Calculated properties

TaNi3 in No. 59 | r²SCAN | V/N 12 Å³ per atom; vs lab value: volume = 12.34 Å³/atom (diffraction)
NaNi2P2 in No. 139 | r²SCAN+rVV10 | net spin moment 0.0 μB/atom
Li2CuAsO4 in No. 7 | r²SCAN | V/N 11 Å³ per atom
GdRu2Si2 in No. 139 | r²SCAN | ΔE_f -0.9 eV/atom
Fe3(HPO4)2(OH)5·2H2O in No. 1 | r²SCAN+U+rVV10 | crystallographic density D_x 3.01 g/cm³ | E_hull (compound itself excluded from the hull) 32 meV per atom
PtGeI6 in No. 146 | HSE | computed energy gap 1.1 eV
PdAl2S4 in Fddd | r²SCAN | computed direct band gap 2.01 eV
Ta3Ni2Te4 in No. 10 | r²SCAN+rVV10 | V/N 22 Å³ per atom
TlCaBiF6 in No. 174 | HSE | net spin moment 0.0 μB/atom
Sm2MnMoO6 in No. 14 | r²SCAN+U (remark: 4f moments left out; the magnetic order is undecided) | net spin moment 0.0 μB/atom
BaMgNH in No. 129 | r²SCAN | ΔE_f -0.7 eV/atom
patrónite (VS4) | r²SCAN | ΔE_f -0.7 eV/atom
VSiB in No. 63 | r²SCAN | V/N 10 Å³ per atom
PaPS in No. 139 | r²SCAN | crystallographic density D_x 8.37 g/cm³ | E_hull (compound itself excluded from the hull) 15 meV per atom | cohesive energy per atom 5.77 eV/atom | density of states at the Fermi energy 0.93 per eV per atom
Mg2Ru3TaO12 in No. 109 | r²SCAN | computed energy gap 0.3 eV
LiMgAs in F-43m | r²SCAN+rVV10 | V/N 19 Å³ per atom